DFT results

With GGA-PBEsol, we obtain for Ag$_3$TlZrS$_4$ (P$\bar{4}$3m, No. 215) ((001) in-plane biaxial strain of -1%) an electron effective mass of 0.59 m₀. Calculations on C$_4$H$_{12}$Br$_6$O$_4$Ta$_2$ (P$\bar{1}$, No. 2) with HSE06+D3 yield a lattice parameter a of 6.641 Å, a lattice constant b of 7.259 Å, a cell parameter along the c axis of 9.511 Å, a crystal density of 3.722 g/cm^3, an avg. NN distance r$_{NN}$ of 1.492 Å and a minimum distance from Ta to its nearest neighbors of 1.812 Å. Measurements on it find a = 6.51, b = 7.174, c = 9.206 Å (100 K, X-ray diffraction, on the paper's own axes). With GGA-PBEsol, we obtain for Mn$_3$Si (Pm$\bar{3}$n, No. 223) a magnetization M of 0.40 μB/atom. With GGA-PBEsol, we obtain for CrN (P6$_3$/mmc, No. 194) a V/N of 7.8 Å³/atom. Experiment gives CrN (Fm-3m) a volume of 8.92 Å³/atom (diffraction).